Computed values

- MgLaRhGe2 [I-4m2]: HSE03 V/N 19.7 Å³ per atom
- SnTe2 [P21/c]: rVV10 V/N 36.9 Å³ per atom
- Hg2Zn3Se5 [R3m]: PET-MAD-S 1.6 (machine-learned potential) c44 18.92 GPa, polycrystalline Poisson's ratio ν (Hill average) 0.324, speed of sound (longitudinal, polycrystalline) 3.555 km/s, aggregate shear-wave velocity VS 1.813 km/s, elastic Debye temperature θD 205.8 K
- Sr2YAgS4 [P2/m]: r²SCAN V/N 24.4 Å³ per atom
- WV2 [Fd-3m]: GGA-PBEsol calculated band-gap energy 0.00 eV
- beta-Li3N [P63/mmc]: HSE06 calculated band-gap energy 2.30 eV; vs measured: Li3N (P6/mmm): band gap 2.2 eV (300 K)
- VNiIrPt [Pmmm]: LDA (VWN) density of states within about 0.2 eV of the Fermi energy 1.122 states/eV per atom, mean Fermi speed 2.264 10⁵ m/s, spin polarization near the Fermi level 16.77 %, maximum site-projected spin moment 0.207 μ_B
- Ag2HgSnS2Se2 [C2]: HSE06 ΔHf -0.33 eV atom⁻¹
- Al4NSb3 [I-42m], +1.5% uniaxial strain along [110]: HSE06 calculated band-gap energy 0.50 eV
- ZrTiTe4 [P2/m], -3% uniaxial strain along [001]: PBEsol+DMFT calculated band-gap energy 0.00 eV
- La2Rh [R-3m], -0.8% biaxial strain in the (0001) plane: r²SCAN V/N 32.2 Å³ per atom
- Ga4AlPSb4 [R3m]: AM05 density of states within about 0.2 eV of the Fermi energy 0.038 states/eV per atom
- Sr2Au3Ge [R-3m], +1.5% biaxial strain in the (0001) plane, other dimensions held: LDA density of states within about 0.2 eV of the Fermi energy 0.412 states/eV per atom
- IrAlCu6 [P4/mmm]: GGA-PBEsol electrical resistivity at 300 K 7.6 μΩ·cm
- BaRu2Sn2 [I4/mmm]: SevenNet-l3i5 (machine-learned potential) ΔHf -0.22 eV atom⁻¹
- Ca2S3O3 [C2]: r²SCAN harmonic average of the effective mass of holes over crystal directions 0.813 m_0, highest Γ-point phonon frequency of the simulation cell 803.7 cm⁻¹
- Nb2Co5Rh [I4/mmm]: r²SCAN ΔHf -0.07 eV atom⁻¹
- MgCd2Te3 [Pm]: mBEEF mixing enthalpy with respect to R3m MgTe and R3m CdTe 0.894 meV per atom
- Al2C3N6 [R-3c]: SevenNet-l3i5 (machine-learned potential) polycrystalline shear modulus in the Voigt-Reuss-Hill approximation 49.89 GPa, E_VRH 129.6 GPa, c11 128.7 GPa, c12 53.06 GPa, c13 71.74 GPa, c33 475.7 GPa
- MgSrNF [R3m]: r²SCAN V/N 18.0 Å³ per atom
- MgPd5 [Cmmm], +2.4% biaxial strain in the (001) plane: EAM (force field) E(ε) − E(0) 3.695 meV per atom, ⟨σ∥⟩ (tension positive) 1.384 GPa
- RbScZnBr6 [P312]: SevenNet-l3i5+D3(BJ) (machine-learned potential) V/N 33.1 Å³ per atom
- TeS [P1], -3% biaxial strain in the (001) plane, other dimensions held: GGA-PBEsol (remark: doubtful) average ε∞ 28.70, long-wavelength index of refraction (isotropic average) 5.357
- Cs3RbN6I2 [P4]: LDA ΔHf -0.92 eV atom⁻¹
- Y2In [P63/mmc]: r²SCAN V/N 28.4 Å³ per atom; vs measured: volume 28.26 Å³/atom (diffraction)
- Ca2Mg2Au4AlGa [C222], -4.5% biaxial strain in the (010) plane: SCAN (remark: doubtful) density of states within about 0.2 eV of the Fermi energy 0.426 states/eV per atom
- HfGaAl [P4/nmm]: GGA-PBEsol electrical resistivity at 300 K 22.7 μΩ·cm
- AgCd2InS4 [I-42m], at 6 GPa: PBE0 calculated direct gap Eg,dir 2.566 eV
- ε-Cu3Sn [Pmmn]: r²SCAN lowest ω_opt(Γ) (< 0 if imaginary) 92.98 cm⁻¹
- NbRuIrCo [Pmmm]: r²SCAN ΔHf -0.31 eV atom⁻¹
- Ca3ZnO [Pm-3m]: MACE-MPA-0 (machine-learned potential) lowest ω_opt(Γ) (< 0 if imaginary) 70.73 cm⁻¹
- AlMo7 [P4/mmm]: PET-OMat-S (machine-learned potential) polycrystalline shear modulus in the Voigt-Reuss-Hill approximation 78.17 GPa, E_VRH 209.5 GPa, c11 327.9 GPa, c12 165.0 GPa, c13 166.8 GPa, c33 311.4 GPa